Calculated properties

crystal  symmetry  case  theory  remark  result  expt.
As₂Ga₂InP  #156  -  PET-OMat-S (machine-learned potential)  -  formation enthalpy -0.28 eV atom⁻¹  -
BaINNa₂  #123  -  GGA-PBEsol  without LO-TO splitting  highest optical phonon frequency at Γ 282 1/cm  -
FMgPZn  #187  -  PBE+D3  without LO-TO splitting  highest optical phonon frequency at Γ 387 1/cm  -
CdZnSeS  Pmm2  -3% biaxial strain in the (001) plane  r²SCAN  -  strain energy Es 9.096 meV/atom; direction-averaged in-plane stress σip (positive for tension) -2.096 GPa  -
InGaO3  Cm  +2% uniaxial strain along [010]  HSEsol  -  theoretical band-gap energy 2.68 eV  unstrained InGaO3 (β-Ga2O3 type, C2/m): band gap 3.3 eV (approximate)
C₄Ge₃Si₇  #160  -  GGA-PBE  -  a-axis length 3.305 angstrom; c-axis lattice parameter 62.93 angstrom; mass per unit volume 3.870 g/cc; average nearest-neighbor distance ⟨dNN⟩ 2.012 angstrom; shortest Ge–neighbor distance in the first coordination shell 2.307 angstrom; first-shell Ge bond distance (max.) 2.420 angstrom  -
SiGeO4  Cmmm  +1.5% uniaxial strain along [001]  GGA-PBE  -  volume 8.9 Å3/atom  -
MoSi₆TiW  #42  -  GGA-PBEsol  -  formation enthalpy -0.53 eV atom⁻¹  -
C₆PbSi₅  #156  -  GFN1-xTB (tight binding)  -  lowest zone-center optical phonon frequency (negative if imaginary) 69.95 1/cm  -
rock salt cadmium monosulfide  -  -  GLLB-SC  -  theoretical band-gap energy 0.92 eV  CdS (phase not stated): band gap 2.42 eV (direct, bulk)
SiO2  P6222  -  LDA  doubtful: it includes the strain energy of another functional's geometry  ΔE relative to C2/c 47.86 meV/atom  -
CdGe₂HgSr₄  #166  -1% (11-20) biaxial strain  GGA-PBE  -  strain energy Es 1.325 meV/atom; direction-averaged in-plane stress σip (positive for tension) -0.705 GPa  -
C₈GeSi₇  #156  ε_[0001] = -1%, uniaxial  GGA-PBEsol  -  average electron effective mass 0.35 m_e  -
HfS₈Sn₂Zr  #12  ε_[010] = +0.5%, uniaxial  GGA-PBEsol  doubtful: the gap is so narrow that the bands may be inverted  hole effective mass (harmonic mean over directions) 0.657 m_e  -
HfN₂Ti  #12  -  r2SCAN+rVV10  -  electronic density of states near the Fermi level (within about 0.2 eV) 0.387 states/eV per atom  -
andalusite (Al₂O₅Si)  -  ε_[001] = +4.5%, uniaxial  GGA-PBEsol  -  first-shell O bond distance (max.) 1.865 angstrom; average Poisson strain -1.378 %  -
fcc titanium  -  -  r²SCAN  -  volume 17.3 Å3/atom  Ti (P63/mmc): volume 17.66 Å³/atom (diffraction)
Rh₂Si₂Y  #139  external pressure of 6 GPa  r²SCAN  -  volume strain εV -3.298 %  -
manganese disulphide  #227  -  GGA-PBEsol  -  a-axis length 9.374 angstrom; mass per unit volume 3.841 g/cc; average nearest-neighbor distance ⟨dNN⟩ 2.309 angstrom  MnS2 (hauerite, Pa-3): density 3.46 g/cm³ (from specific gravity)
1T-palladium ditelluride  -  -2% (0001) biaxial strain  GGA-PBE  -  (0001) out-of-plane strain 2.230 %  -
AlFe₂V  #225  -  MACE-MPA-0 (machine-learned potential)  -  lowest zone-center optical phonon frequency (negative if imaginary) 247.8 1/cm  -
carobbiite (potassium fluoride)  -  +0.8% (001) biaxial strain  LDA  -  volume 17.3 Å3/atom  unstrained KF (Fm-3m): volume 19.11 Å³/atom (diffraction)
FeNi₆Pt  #123  -  GGA-PBEsol  -  total magnetic moment per atom 0.86 Bohr magnetons per atom  -
C₃GeSn₄  #115  -  PBE+D3(BJ)  -  volume 19.0 Å3/atom  -
Cd₄SSeTe₂  #6  -  PET-MAD-S 1.6 (machine-learned potential)  -  bulk elastic modulus 44 GPa  -
germanium  #63  -  LDA  -  volume 23.6 Å3/atom  Ge (Fd-3m): volume 22.64 Å³/atom (298 K, diffraction)
HfS₆SnZr  #156  -  PBE+D3(BJ)  -  average electron effective mass 0.54 m_e  -
AgBr₆K₂Sb  #225  external pressure of 2 GPa  r²SCAN  -  volume 32.3 Å3/atom  -
Sr3GaNbO7  I4mm  -  GGA-PBEsol  -  a-axis length 3.923 angstrom; c-axis lattice parameter 20.86 angstrom; mass per unit volume 5.560 g/cc; average nearest-neighbor distance ⟨dNN⟩ 2.083 angstrom  -
cubic perovskite calcium titanium trioxide  -  -  WC  -  theoretical band-gap energy 1.89 eV  CaTiO3 (perovskite): band gap 3.5 eV (approximate value)
magnesium monoxide  -  external pressure of 1.5 GPa  r²SCAN  -  volume 9.2 Å3/atom  MgO (Fm-3m) at ambient pressure: volume 9.33 Å³/atom (298 K, diffraction)
Ag2In  P63/mmc  -  LDA  doubtful: it includes the strain energy of another functional's geometry  formation enthalpy 0.03 eV atom⁻¹  -